DFT results

compound  space group  system  experiment  theory  remark  result
AlTiB4  P6/mmm  +3% biaxial strain in the (11-20) plane, other dimensions held  -  PBEsol  -  calculated bandgap energy 0.00 eV
Al4Ag2PtIr  P4mm  +1.5% uniaxial strain along [100]  -  PBEsol  -  mean density of states in a window of roughly ±0.2 eV centred on EF 0.300 states/eV per atom; strain energy Es 1.201 meV/atom; uniaxial stress (+ tensile, − compressive) 1.293 GPa
CsCl-type RhIn  Pm-3m  +3% biaxial strain in the (001) plane, other dimensions held  -  PBEsol  -  mean density of states in a window of roughly ±0.2 eV centred on EF 0.564 states/eV per atom; average Fermi velocity 3.972 10⁵ m/s; strain energy Es 28.05 meV/atom; average in-plane normal stress (+ tensile, − compressive) 9.119 GPa
CoZr4N5  I4/m  -  -  HSE06  not the ground state  mean density of states in a window of roughly ±0.2 eV centred on EF 0.157 states/eV per atom; spin polarisation near the Fermi level 11.83 %; highest spin moment of any atom 2.151 μB
monteponite (cadmium oxide)  -  +1.6% biaxial strain in the (001) plane  -  r2SCAN  -  mean density of states in a window of roughly ±0.2 eV centred on EF 0.057 states/eV per atom; strain energy Es 4.145 meV/atom; average in-plane normal stress (+ tensile, − compressive) 3.189 GPa
SnClI  Pnma  -1% uniaxial strain along [010]  -  rev-vdW-DF2  -  mean atomic volume 31.1 Å³ per atom
GaCd5Mn2  Pbam  -  -  MS0  -  mean density of states in a window of roughly ±0.4 eV centred on EF 0.460 states/eV per atom; spin polarisation near the Fermi level -33.39 %; highest spin moment of any atom 4.020 μB
SbI3Cl8  P-1  -  volume 31.29 Å³/atom (diffraction)  r²SCAN+D3(BJ)  -  mean atomic volume 31.3 Å³ per atom
PdLa2As2  P6_3/mmc  +1% biaxial strain in the (0001) plane  -  HSE06  -  mean density of states in a window of roughly ±0.2 eV centred on EF 0.103 states/eV per atom
TlLi3  Fm-3m  -  -  PBEsol  -  mean density of states in a window of roughly ±0.2 eV centred on EF 0.380 states/eV per atom; average Fermi velocity 8.680 10⁵ m/s; shear modulus (VRH average) 14.98 GPa; Young's modulus (Voigt–Reuss–Hill average) 37.66 GPa; single-crystal elastic constant C11 33.38 GPa; single-crystal elastic constant C12 21.98 GPa
W2HfS8  P-3m1  -  -  r²SCAN+D3(BJ)  without LO-TO splitting  highest Γ-point phonon frequency 542 cm⁻¹
Zn2Ni9Fe  P4/mmm  at 2.5 GPa  -  r2SCAN  -  cell parameter a 3.516 angstrom; cell length c 10.52 angstrom; volumetric mass density 9.131 g/cc; mean distance to the closest neighbouring atom 2.471 angstrom; minimum first-shell coordination distance d_min of Zn 2.485 angstrom; longest Zn–neighbour distance in the first coordination sphere 2.506 angstrom
dicobalt boride  P6_3/mmc  -  Co2B (tetragonal I4/mcm): ordered moment 0.76 μB (for Co, magnetization)  r²SCAN-L  -  mean density of states in a window of roughly ±0.2 eV centred on EF 0.709 states/eV per atom; spin polarisation near the Fermi level -18.82 %; highest spin moment of any atom 1.095 μB
Co2Cr  Cmcm  -  -  PET-OMat-S (machine-learned potential)  -  formation enthalpy 0.02 eV per atom
NiSc2Mg  P4/mmm  -  -  AM05  -  mean density of states in a window of roughly ±0.2 eV centred on EF 0.817 states/eV per atom; average Fermi velocity 3.814 10⁵ m/s
TaHfO4  P-42_1m  -  -  PBEsol  -  mean atomic volume 12.2 Å³ per atom